First-principles data

α-LiAlO2
functional: DFT-PBE
Voigt–Reuss–Hill shear modulus: 100.6 GPa
aggregate Young's modulus Y (VRH): 244.3 GPa
C11: 395.9 GPa
C12: 86.38 GPa
C13: 27.50 GPa

hexagonal diamond Si
functional: DFT-r2SCAN
remark: without LO-TO splitting
ω_max(Γ): 514 1/cm
lab value: highest zone-centre phonon 516 cm⁻¹ (4-layer polytype, powder, Raman at room temperature)

Na3W4O12 [Im-3m]
functional: DFT (LDA)
theoretical band gap: 0.00 eV

zirconium titanium nitride (ZrTi6N7) [R-3m], +1.5% [1-100] uniaxial strain, lateral dimensions fixed
functional: DFT-PBE
DOS within ~0.4 eV of E_F: 0.428 states/eV per atom
strain-induced change in total energy: 3.189 meV per atom
uniaxial stress (tension positive): 6.918 GPa

zirconium cobalt aluminum antimonide (Zr6CoAlSb) [P-6]
functional: DFT-PBE
DOS within ~0.4 eV of E_F: 0.979 states/eV per atom

Pb2ZrSnO6 [R3m]
functional: DFT (LDA)
theoretical band gap: 2.81 eV

Sn4Ge3C [P-43m]
functional: DFT-PBE
DOS within ~0.2 eV of E_F: 0.098 states/eV per atom

Zn2SnGeO6 [R3], +1.5% biaxial strain in the (0001) plane
functional: DFT-PBE
electron effective mass m*: 0.18 m_0

magnesium copper phosphide (MgCuP) [Pnma]
functional: SevenNet-l3i5 (machine-learned potential)
V/N: 14.9 Å³/atom

hafnium manganese copper phosphide (HfMnCuP) [I41/amd]
functional: DFT-PBE
magnetization M: 0.00 μB per atom

AlB2-type HfB2, +1.6% [0001] uniaxial strain
functional: optB88-vdW
DOS within ~0.2 eV of E_F: 0.102 states/eV per atom
strain-induced change in total energy: 2.987 meV per atom
uniaxial stress (tension positive): 6.020 GPa

indium gallium aluminum antimonide (InGa4AlSb6) [P3m1]
functional: DFT-PBEsol
V/N: 29.7 Å³/atom

hafnium zirconium titanium oxide (HfZrTi2O8) [Pmm2], +3.6% [001] uniaxial strain
functional: MACE-MPA-0+D3(BJ) (machine-learned potential)
lowest q = 0 optical phonon frequency ν_opt (minus sign if imaginary): -115.2 1/cm

ordered Cd0.5Mg0.5Te [P3m1]
functional: DFT-PBEsol
remark: doubtful
average ε_∞: 6.927
isotropically averaged refractive index n(λ → ∞): 2.632

RuCoNi2Si8 [P4mm]
functional: DFT-PBEsol
lattice parameter along the a axis: 3.799 Å
unit-cell parameter c: 11.03 Å
density ρ: 5.240 g cm⁻³
mean nearest-neighbor separation: 2.318 Å
min. Co–1NN distance: 2.278 Å
first-shell Co bond distance (max.): 2.332 Å

ordered Si0.5Ge0.25Sn0.25 [P3m1], +3% (0001) biaxial strain, out-of-plane dimension fixed
functional: DFT-r2SCAN
strain-induced change in total energy: 22.37 meV per atom
mean in-plane stress (negative in compression): 4.683 GPa